Q: What does r2SCAN give for NaAgC₂N₂ in No. 12?
A: The formation energy is -0.01 eV atom⁻¹.

Task: estimate the PBE result for samarium chromite (SmCrO₃) in No. 167 (remark: 4f moments left out).
Answer: magnetization M 0.00 μB/atom

Q: What does PBE give for AlYF₆ in No. 225 (spin-paired calculation)?
A: The atomic volume is 16.1 Å³/atom.

Task: estimate the HSE06 result for AlKTe₂ in No. 122.
Answer: calculated VBM–CBM gap 2.94 eV

Q: What does r2SCAN give for Ir₂Rh₃La₂B₄ in No. 69?
A: The atomic volume is 14.4 Å³/atom.

Experimentally, Ni2U (phase not stated) has a saturation moment per atom of 0.0433 μB (4.2 K, spontaneous moment; literature values differ).
Q: What does r2SCAN give for Ni₂U in No. 191 (remark: the magnetic order is undecided)?
A: The magnetization M is 0.00 μB/atom.

In the lab, V2O3 (R-3c) shows a volume of 9.91 Å³/atom (diffraction).
Q: What does r2SCAN give for corundum-type vanadium(III) oxide in No. 167?
A: The atomic volume is 9.9 Å³/atom.

Q: What does PBE give for Cd₂BaAs₂ in No. 62?
A: The formation energy is -0.62 eV atom⁻¹.

Task: estimate the r2SCAN, Reuss's bound at 300 K result for La3Au4Si4 in Immm.
Answer: BR (300 K, r2SCAN) 97.6 GPa

Q: What does PBE give for RhNaRb₂F₆ in No. 225?
A: The shear modulus of elasticity is 21.3 GPa and the elastic modulus is 54 GPa.

Q: What does r2SCAN give for Au₃CaSi₂ in No. 191?
A: The magnetization M is 0.00 μB/atom.

Q: What does HSE06 give for K3SbSe3 in R3c?
A: The calculated minimum direct energy gap is 3.09 eV.

Experiment gives MnCe2N3 (Immm) a volume of 13.41 Å³/atom (diffraction).
Task: estimate the r2SCAN result for MnCe₂N₃ in No. 71.
Answer: atomic volume 13.7 Å³/atom

Q: What does r2SCAN give for Cu₂EuTlO₄ in No. 10?
A: The magnetization M is 0.75 μB/atom.

Task: estimate the r2SCAN result for TiZr₇ in No. 187.
Answer: mass density 6.26 g/cm3, formation energy ΔEcp relative to the most competing phases 40 meV atom⁻¹, atomization energy per atom 5.52 eV atom⁻¹ and DOS at EF 0.80 per eV per atom

Q: What does r2SCAN+rVV10 give for YbCsCl₃ in No. 221?
A: The calculated minimum direct energy gap is 1.02 eV.

Task: estimate the r2SCAN result for Tl₂Hg₂Ba in No. 136.
Answer: formation energy -0.39 eV atom⁻¹

Q: What does r2SCAN+rVV10 give for AgLiF₄ in No. 14?
A: The atomic volume is 12.0 Å³/atom.

Task: estimate the r2SCAN result for Ba₄NI₂Cl₃ in No. 5.
Answer: calculated minimum direct energy gap 2.42 eV

Task: estimate the r2SCAN0 result for CsSiBO4 in Pna21.
Answer: formation energy -2.77 eV atom⁻¹

Task: estimate the HSEsol result for ScSeBr in No. 59.
Answer: formation energy -1.96 eV atom⁻¹

Task: estimate the r2SCAN result for BeB₂S₄ in No. 84.
Answer: atomic volume 24.0 Å³/atom

Task: estimate the HSE06 result for SrGe(AsO4)2 in C2/m.
Answer: calculated minimum direct energy gap 5.16 eV, mass density 4.55 g/cm3 and formation energy ΔEcp relative to the most competing phases 24 meV atom⁻¹

Task: estimate the HSEsol result for SnAgNaSe₂ in No. 129.
Answer: magnetization M 0.00 μB/atom